DFT results

formula; symmetry; system; measured; method; remark; result
In6NP3Sb2; No. 156; -; -; DFT-PBE; -; formation energy 0.02 eV/atom
Mg6AuAg; I4/mmm; -; -; MACE-MPA-0 (machine-learned potential); doubtful; volume 19.7 Å³/atom
YSc2Al2N5; Imm2; -; -; DFT (LDA); -; hole mass (harmonic mean over directions) 0.395 m_e
Ni2FeMn; No. 47; -; -; PET-OMat-S (machine-learned potential); doubtful: it relaxed to a cell whose proportions differ from the given one's by over 8%; "shear modulus (Hill average) 59.24 GPa; Young's modulus (Hill average) 153.8 GPa"
Bi4CdTe7; No. 164; -; -; GLLB-SC; -; mean electron effective mass 0.16 m_e
Mg2ScPO2; I4/mmm; -; -; DFT-r2SCAN; -; volume 13.6 Å³/atom
MoW2NbS8; No. 25; -; -; LAK; -; density of states within about 0.4 eV of the Fermi level 0.210 states/eV per atom
SiGe; No. 187; (0001) biaxial strain, ε = -1.6%; -; MACE-MPA-0 (machine-learned potential); -; volume 21.3 Å³/atom
MoWCo2O8; No. 3; ε_[100] = -2.4%, uniaxial; -; PBEsol+U; -; theoretical band gap 0.00 eV
V2MnPb3O9; No. 63; -; -; PBE+U; -; "lattice constant a 5.786 Å; lattice constant b 10.03 Å; lattice constant c 14.31 Å"
SnSiC2; No. 115; -; -; WC; -; theoretical smallest direct gap 2.025 eV
ZnPdMg4; No. 12; ε_[010] = -0.5%, uniaxial; -; SevenNet-l3i5 (machine-learned potential); doubtful: it relaxed to a cell whose proportions differ from the given one's by over 8%; volume 18.9 Å³/atom
Zn2CdSTe2; No. 8; -; -; DFT-HSE06; -; theoretical smallest direct gap 1.628 eV
ZnSnO2; No. 99; -; -; PBEsol+D3; -; mean electron effective mass 0.33 m_e
spinel FeCr2S4; Fd-3m; -1.5% biaxial strain in the (001) plane; unstrained FeCr2S4 (Fd-3m): ordered moment = 4.2 μB (powder, for Fe, neutron diffraction); DFT-PBEsol; not the ground state; largest spin moment on one atom 2.966 μB
Sb2Se2Te; -; ultrathin sheet; -; DFT-r2SCAN; doubtful; ionization energy 5.13 eV
orthorhombic tridymite (silicon(IV) oxide); No. 20; -; volume = 15.08 Å³/atom (diffraction); rigid-ion Morse (force field); -; volume 15.2 Å³/atom
MoWO6; -; ultrathin sheet, +2.4% in-plane biaxial strain; -; DFT-PBE; doubtful; shortest distance from W to its first shell of neighbours 1.689 Å
cubic potassium metaniobate; -; ε_biax = +3% in the (001) plane, all other strains zero; -; DFT-PBE; -; lowest optical phonon at the zone centre (negative if imaginary) -357.7 cm⁻¹
WHfO4; No. 123; -; -; DFT-PBE; -; "density 11.26 g/cm³; mean distance to the nearest neighbour 2.154 Å; lattice constant a 3.574 Å; lattice constant c 4.923 Å; mean distance from the W site to its 4 nearest neighbours 2.147 Å"
VTiBa2O6; No. 123; ε_[001] = +1%, uniaxial; -; DFT-PBEsol; -; volume 12.3 Å³/atom
SnGe2SiO8; No. 2; ε_biax = +2% in the (001) plane, all other strains zero; -; DFT-PBEsol; -; "energy relative to the unstrained cell 11.68 meV/atom; mean in-plane stress, positive in tension 9.166 GPa"
stannite Cu2MnSnS4; I-42m; +0.75% uniaxial strain along [100]; -; MACE-MPA-0 (machine-learned potential); -; volume 20.6 Å³/atom
SrMg2CdH8; P-3m1; -; -; DFT-PBE; doubtful; hole mass (harmonic mean over directions) 1.659 m_e